- rhombohedral SrNiF6 (space group R-3m): r2SCAN meta-GGA (remark: without LO-TO splitting) top zone-centre optical mode 637 1/cm
- triclinic Sb2SnSe5 (space group P1), -0.8% biaxial strain in the (001) plane: r2SCAN+D3(BJ) (remark: without LO-TO splitting) top zone-centre optical mode 249 1/cm
- tetragonal SrRhGa (space group P4/nmm), +1.5% biaxial strain in the (001) plane: DFT (PBEsol) (remark: without LO-TO splitting) top zone-centre optical mode 223 1/cm
- orthorhombic HRhS2 (space group Pmn2_1): HSE06+D3 (remark: without LO-TO splitting) top zone-centre optical mode 2674 1/cm
- monoclinic BiRhI6 (space group C2): HSE06+D3(BJ) (remark: without LO-TO splitting) top zone-centre optical mode 214 1/cm
- tetragonal Mg2LaInSi (space group I4mm): PET-OMat-S (machine-learned potential) (remark: without LO-TO splitting) top zone-centre optical mode 293 1/cm
- Cu4Si (space group I4/m), +0.75% uniaxial strain along [001]: HSE06 hybrid DFT (remark: without LO-TO splitting) top zone-centre optical mode 262 1/cm
- tetragonal NbRh3Ga2 (space group P4/mmm): HSE06 hybrid DFT (remark: without LO-TO splitting) top zone-centre optical mode 251 1/cm
- Ga4NP2As (space group R3m): DFT (PBEsol) (remark: without LO-TO splitting) top zone-centre optical mode 581 1/cm
- rutile (TiO2), at 2.5 GPa: PET-OMat-S (machine-learned potential) (remark: without LO-TO splitting) top zone-centre optical mode 782 1/cm; vs lab value: TiO2 (rutile, P42/mnm) at ambient pressure: highest zone-centre phonon 826 cm⁻¹ (B2g, highest Raman-active mode)
- trigonal HfTiSe2Te2 (space group P3m1), on the lattice of HfZrSe2Te2: rVV10 (remark: without LO-TO splitting) top zone-centre optical mode 245 1/cm
- monoclinic Cs3KAu2AsP (space group Pm): DFT (PBEsol) (remark: without LO-TO splitting) top zone-centre optical mode 296 1/cm
- tetragonal Ti2Ni3Al (space group P4/mmm), on the lattice of Ti2Ru3Al: PET-OMat-S (machine-learned potential) (remark: without LO-TO splitting) top zone-centre optical mode 267 1/cm
- rhombohedral In6NP4As (space group R3), -1% biaxial strain in the (0001) plane: SevenNet-l3i5+D3(BJ) (machine-learned potential) (remark: without LO-TO splitting) top zone-centre optical mode 386 1/cm
- monoclinic Pb3CdTe4 (space group C2/m): GFN1-xTB (tight binding) (remark: without LO-TO splitting) top zone-centre optical mode 150 1/cm
- tetragonal ScPd2Cu (space group P4/mmm): DFT (PBEsol) (remark: without LO-TO splitting) top zone-centre optical mode 236 1/cm
- NiAs-type NbS (space group P63/mmc), +2% uniaxial strain along [1-100], other dimensions held: MACE-MPA-0 (machine-learned potential) (remark: without LO-TO splitting) top zone-centre optical mode 362 1/cm
- Ti2Ag (space group I4/mmm), +1% uniaxial strain along [100]: DFT (PBEsol) (remark: without LO-TO splitting) top zone-centre optical mode 298 1/cm
- Be2SSe (space group I-42d): r2SCAN meta-GGA (remark: without LO-TO splitting) top zone-centre optical mode 637 1/cm
- trigonal CdBeZn2S4 (space group P3m1), on the lattice of MgBeZn2S4: PET-OMat-S (machine-learned potential) (remark: without LO-TO splitting) top zone-centre optical mode 595 1/cm
- rhombohedral La2ZnPtO6 (space group R-3): PET-OMat-S (machine-learned potential) (remark: without LO-TO splitting) top zone-centre optical mode 622 1/cm
- orthorhombic YRuCu (space group Imma), -2% biaxial strain in the (001) plane: PET-OMat-S (machine-learned potential) (remark: without LO-TO splitting) top zone-centre optical mode 258 1/cm
- monoclinic SOCl2 (space group P2_1/m): PBEsol+D3 (remark: doubtful: it relaxed to a cell whose proportions differ from the given one's by over 8%; without LO-TO splitting) top zone-centre optical mode 1183 1/cm
- rhombohedral ScInS2 (space group R3m): MACE-MPA-0 (machine-learned potential) (remark: without LO-TO splitting) top zone-centre optical mode 315 1/cm
- orthorhombic Zr2Sn (space group Cmmm): SevenNet-0 (machine-learned potential) (remark: without LO-TO splitting) top zone-centre optical mode 144 1/cm
- anti-ReO3 Cu3N: DFT-LDA (remark: without LO-TO splitting) top zone-centre optical mode 710 1/cm; vs lab value: Cu3N (cubic anti-ReO3, Pm-3m): highest zone-centre phonon 629.1 cm⁻¹ (film, FTIR reflectivity and transmissivity)
- chalcopyrite CuInS2, +1% biaxial strain in the (001) plane: SOGGA (remark: without LO-TO splitting) top zone-centre optical mode 319 1/cm; vs lab value: unstrained CuInS2 (I-42d): highest zone-centre phonon 328 cm⁻¹ (infrared spectroscopy)
- monoclinic Cu4ZnAl (space group C2/m), -0.75% biaxial strain in the (100) plane: DFT (PBEsol) (remark: without LO-TO splitting) top zone-centre optical mode 327 1/cm
- tetragonal Au2AlBSe4 (space group I-4): PET-OMAD-S (machine-learned potential) (remark: without LO-TO splitting) top zone-centre optical mode 531 1/cm
- Mg5SSe4 (space group Immm): DFT (PBEsol) (remark: without LO-TO splitting) top zone-centre optical mode 312 1/cm
- BaMgTe2 (space group Cmcm): r2SCAN meta-GGA (remark: without LO-TO splitting) top zone-centre optical mode 283 1/cm
- 2H-WSe2: GFN1-xTB (tight binding) (remark: doubtful: it relaxed to a cell whose proportions differ from the given one's by over 8%; without LO-TO splitting) top zone-centre optical mode 311 1/cm; vs lab value: highest zone-centre phonon 310 cm⁻¹ (resonant Raman scattering)